DFT results

BeCd3STe3 [Cm, no. 8], lattice fixed to that of BeZn3Te3S by PBEsol -> calculated lowest direct band-gap energy E_dir 1.299 eV
BiTi2 [I4/mmm, no. 139] by r2SCAN -> atomic volume 20.5 Å3/atom
CoLaRh [Imma, no. 74] by PBEsol (remark: not the ground state; without LO-TO splitting) -> top zone-centre optical mode 242 cm^-1
BaCu2HfS4 [I222, no. 23], uniaxial [100] strain of -1.2% by AM05 -> atomic volume 23.0 Å3/atom
gamma-lead tetragermanate by PBEsol -> atomic volume 12.8 Å3/atom [expt.: volume = 12.59 Å³/atom (diffraction)]
BGa3P4 [P-4m2, no. 115], (001)-plane biaxial strain: +2.25%, cell clamped out of plane by MACE-MPA-0+D3(BJ) (machine-learned potential) -> lowest zone-centre optic mode frequency (negative when imaginary) 82.16 cm^-1
Sr2Ir2GaSn [P4mm] by r2SCAN -> atomic volume 24.8 Å3/atom
MoNNb [P4/nmm, no. 129] by PBEsol -> atomic volume 12.2 Å3/atom
MoNTi [P4/mmm, no. 123] by SCAN+rVV10 -> electronic DOS in a window of about ±0.2 eV centered on the Fermi energy 0.765 states/eV per atom, mean magnitude of the group velocity on the Fermi surface 4.234 10⁵ m/s
CdHgMn2Te4 [P3m1, no. 156], lattice fixed to that of CdHgZn2Te4 by PBEsol+SOC -> total magnetic moment per atom 1.24 Bohr magnetons per atom
BiMg2S [R-3m, no. 166] by SevenNet-l3i5 (machine-learned potential) -> lowest zone-centre optic mode frequency (negative when imaginary) 58.09 cm^-1
Cu3Au-type Pt3Sn, (001) biaxial strain, ε = -2% by HSE06 -> calculated electronic band gap 0.00 eV